| Formula | Symmetry | Case | expt. | Theory | Remark | Result |
|---|---|---|---|---|---|---|
| La6Zn4AlSn | I4/mmm | - | - | r2SCAN+SOC | - | density of states N(E) averaged over approximately EF ± 0.4 eV 0.806 states/eV per atom |
| TaNiTi2 | P4/mmm, no. 123 | - | - | HISS | - | elastic modulus C13 142.5 GPa; elastic modulus C33 248.7 GPa; elastic modulus C44 97.68 GPa; Voigt-Reuss-Hill Poisson ratio ν_VRH 0.309; vL (polycrystal) 5.578 km/s; transverse elastic wave velocity in the polycrystal 2.930 km/s |
| ilmenite LN | - | (0001)-plane biaxial strain: +1%, cell clamped out of plane | unstrained LiNbO3 (R3c): smallest direct gap = 4.12 eV (optical absorption) | DD-RSH-CAM | - | theoretical lowest direct bandgap 6.891 eV |
| K2MgH3F | Immm, no. 71 | pressure: 1.5 GPa | - | DFT (PBEsol) | - | min. optical phonon freq. at Γ (imag. as negative) 115.5 cm-1; average high-frequency dielectric constant 2.891; orientationally averaged refractive index in the long-wavelength limit 1.700 |
| HfCuNiAl | F-43m, no. 216 | - | - | TPSS | - | formation energy -0.5 eV atom⁻¹ |
| In5SnSb3Te | P1 | -2.4% uniaxial strain along [010] | - | DFT (r2SCAN) | without LO-TO splitting | maximum zone-center phonon frequency (no LO-TO splitting) 191 cm-1 |
| Sb2S2Se | R-3m, no. 166 | - | - | HSE06+D3 | without LO-TO splitting | maximum zone-center phonon frequency (no LO-TO splitting) 291 cm-1 |
| Hg2SbI2 | P-1, no. 2 | - | - | r2SCAN+D3(BJ) | - | min. optical phonon freq. at Γ (imag. as negative) 23.83 cm-1 |